First-principles data

* CuGaSSe [Cc], biaxial ε_∥ = +1.2%, (100) plane: B3LYP calculated band gap 1.7 eV [lab value: unstrained CuGaSSe (I-42d): band gap 2.08 eV (experimental value quoted from Samanta)]
* InGa2SbAs2 [P3m1]: PBE+D3(BJ) atomic volume 27 Å³ per atom
* CaFeV₃O₈ [Cmc2₁]: r2SCAN magnetic moment 0.2 μB per atom
* Rb₂MgZnH₆ [Fm-3m]: PBEsol atomic volume 13 Å³ per atom
* AgCu₃O₈ [Amm2]: PBE lattice parameter a 9.627 angstrom, unit-cell edge length b 2.871 angstrom, c-axis lattice parameter 10.29 angstrom, mass per unit volume 4.982 g/cm3, mean nearest-neighbour distance 1.904 angstrom
* BaSrZrTiO₆ [F-43m]: MACE-MPA-0 (machine-learned potential) lowest zone-center optical phonon frequency (negative if imaginary) -73.52 cm^-1
* Ti₃Ni₅ [Im-3m]: PBEsol calculated band gap 0.0 eV
* chromium nitride (CrN) [I4/mmm], biaxial ε_∥ = +1%, (001) plane: LDA magnetic moment 0.0 μB per atom
* BaY₂MnO₅ [Immm], +0.8% axial strain in the [100] direction: PET-OMat-S (machine-learned potential) atomic volume 15 Å³ per atom
* NaCl-type lithium iodide: r2SCAN ν_VRH 0.227, isotropic aggregate V_P 3.088 km/s, isotropic aggregate V_S 1.835 km/s, Debye characteristic temperature from elastic data 201.9 K [lab value: Poisson's ratio 0.261 (rock salt, single crystal, 295 K, Hill average of single-crystal constants, ultrasonic pulse), longitudinal speed of sound 2.846 km/s (isotropic speed), transverse speed of sound 1.608 km/s (isotropic speed), Debye temperature 178 K (rocksalt, from elastic constants, low-temperature limit)]
* Rb₃FeF₆ [Fm-3m]: PBE+U ΔE_f -2.9 eV atom⁻¹
* Zr3VC4 [Pm-3m], -2% biaxial strain in the (110) plane: PBE DOS near E_F (about ±0.2 eV) 0.341 states/eV per atom
* zinc-blende ZrC [F-43m]: r2SCAN+rVV10 ΔE_f -0.4 eV atom⁻¹ [lab value: ZrC (Fm-3m): formation enthalpy -207.1 kJ/mol (298 K)]
* Ti2PbCN2 [P3m1]: PBEsol mass per unit volume 7.803 g/cm3, mean nearest-neighbour distance 2.139 angstrom, lattice parameter a 3.123 angstrom, c-axis lattice parameter 8.640 angstrom, average of the 6 shortest interatomic distances from the Pb site 2.759 angstrom
* sulvanite-type copper tantalum sulfide: LDA calculated band gap 1.9 eV [lab value: band gap 2.75 eV (powder, optical measurement)]
* rock-salt lead selenide, under 0.5 GPa: GW (G₀W₀@PBE) calculated band gap 0.6 eV [lab value: PbSe (Fm-3m) at ambient pressure: band gap 0.27 eV (powder, diffuse reflectance)]
* Na2Li2OS [R-3m]: PBEsol lowest zone-center optical phonon frequency (negative if imaginary) -225.7 cm^-1
* Ge₃Si [C2/m], under biaxial strain of +1.6% in the (100) plane, other dimensions fixed: Tersoff (force field) E(ε) − E(0) 6.978 meV/atom, half-trace of the in-plane stress tensor (compression negative) 3.079 GPa
* cesium cadmium triiodide (CsCdI₃) [Pm-3m]: r2SCAN atomic volume 43 Å³ per atom
* HfMo₂Si₆ [C222]: LAK (remark: doubtful: the average over energy may be far from the value at the Fermi level itself, and can even change the other way) DOS near E_F (about ±0.2 eV) 0.215 states/eV per atom
* Na₂H₄NiSe₂O₁₀ [P-1], biaxial ε_∥ = -1%, (100) plane: r2SCAN0 calculated band gap 6.1 eV
* yttrium niobate (YNbO₄) [P2₁/c]: HSE06@PBE calculated band gap 4.1 eV [lab value: YNbO4 (monoclinic fergusonite, C2/c): band gap 4.55 eV (powder, UV-vis diffuse reflectance)]
* NiAgPt2 [R-3m]: MACE-MPA-0 (machine-learned potential) (remark: without LO-TO splitting) top zone-centre optical mode 235 cm^-1
* Li₃TaNb₂O₉ [Cm]: PBE (remark: doubtful: it includes the strain energy of another functional's geometry) ΔE_f -2.5 eV atom⁻¹